Simulation summary

Formula  Space group  Case  measured  Theory  Remark  Result
SrGeN2  I-42d  -  -  revM06  -  volume 14.3 Å³ per atom
Ba2LuBiO6  Fm-3m  -  -  vdW-DF2  -  E_f -2.74 eV/atom
NaCaP  F-43m  -  -  r2SCAN  doubtful  hole effective mass (harmonic mean over directions) 3.313 m₀
Nb3MoRu2  Cmmm  -  -  HSE06  -  volume 15.8 Å³ per atom
Be2Cd3STe4  Imm2  -  -  TASK  -  calculated lowest direct bandgap 2.209 eV
InGaAl2O6  R3m  -  -  MACE-MPA-0 (machine-learned potential)  -  second-order elastic constant C44 101.4 GPa; ν (Hill average) 0.315; longitudinal wave velocity of the polycrystalline aggregate 7.408 km/s; transverse acoustic velocity vT in polycrystalline form 3.853 km/s; elastic-constant Debye temperature TD 583.4 K
LiRh6Si4  P-6m2  -  -  r²SCAN+SOC  -  E_f -0.81 eV/atom
V2Te  P4/nmm  -  -  HSE06+D3(BJ)  -  calculated E_gap 0.00 eV
Li2CaSi  F-43m  -  -  PET-OMat-S (machine-learned potential)  -  incompressibility 35 GPa
Sc3IrGa2AlGe2  Amm2  -  -  PET-OMAD-S (machine-learned potential)  -  volume 17.1 Å³ per atom
Ga2PAs  Cm  -  -  PBEsol+D3(BJ)  -  volume 21.2 Å³ per atom
LiMgPtSb  F-43m  -  -  HSE06  -  density of states within about 0.2 eV of the Fermi energy 0.077 states/eV per atom
WNi3  P63/mmc  cell parameters taken from WIr3  -  AM05  doubtful  density of states within about 0.2 eV of the Fermi energy 0.972 states/eV per atom
SrGa2  P6/mmm  -  -  vdW-DF2  -  density of states within about 0.2 eV of the Fermi energy 0.504 states/eV per atom; Fermi velocity averaged over the Fermi surface 4.507 10⁵ m/s
LaOsSi3  I4mm  biaxially strained by -1% in the (001) plane  -  r2SCAN  -  density of states within about 0.2 eV of the Fermi energy 0.352 states/eV per atom; strain energy 2.477 meV/atom; average in-plane stress (σxx + σyy)/2 (tensile > 0) -2.244 GPa
Ga3BP3Sb  Amm2  -  -  AM05  -  volume 19.5 Å³ per atom
LaMnCoP2  I-4m2  cell parameters taken from SrMnCoP2  -  MS-B86bl  -  density of states within about 0.2 eV of the Fermi energy 0.734 states/eV per atom
PtCuTe4  P2/m  -  -  r2SCAN  -  volume 25.2 Å³ per atom
ordered Mg0.2Cd0.8Te  I-4m2  biaxially strained by -1% in the (001) plane  -  PBEsol  without LO-TO splitting  ω_max(Γ) 271 1/cm
HfS2  C2/m  -  HfS2 (P-3m1): band gap = 2.02 eV (300 K, transmittance and thermoreflectance)  HSE12  -  calculated E_gap 2.20 eV
Al3Zn2Sn  P4/mmm  -  -  PBEsol  without LO-TO splitting  ω_max(Γ) 226 1/cm
ZnTiN2  I-42d  biaxially strained by +3% in the (001) plane  -  PET-OMat-S (machine-learned potential)  -  volume 12.5 Å³ per atom
SrInSiH  P3m1  -  -  PBEsol  -  min. optical phonon freq. at Γ (imag. as negative) 110.6 1/cm
ZrNbSi  Ima2  -  -  r2SCAN  -  E_f -0.72 eV/atom
MgB2GeN4  I-42m  -  -  G0W0+BSE  -  refractive index at λ = 589 nm from the Bethe–Salpeter equation 2.284
NiMoO3  R-3  -  -  r2SCAN  -  volume 10.2 Å³ per atom
TiTaCu  P4/nmm  -  -  SevenNet-l3i5 (machine-learned potential)  -  volume 15.9 Å³ per atom
ordered Si0.5Ge0.5  R-3m  biaxially strained by +2% in the (11-20) plane  Si0.5Ge0.5 (alloy, amorphous): optical gap = 1.43 eV (film, hydrogenated a-Si,Ge:H, about 50 at.% Ge, magnetron sputtered, Tauc plot)  HLE16  -  calculated E_gap 0.66 eV
alpha-PbBiVO5  -  under an applied pressure of 7.5 GPa  -  PBEsol  without LO-TO splitting  ω_max(Γ) 861 1/cm
Y3Co2Ga  P4/mmm  -  -  PBEsol  -  volume 19.3 Å³ per atom
TaZnAl2  I-4m2  -  -  PBEsol  -  elastic-constant Debye temperature TD 438.6 K
Cr2SiMoC4  P3m1  -  -  PET-OMat-S (machine-learned potential)  without LO-TO splitting  ω_max(Γ) 749 1/cm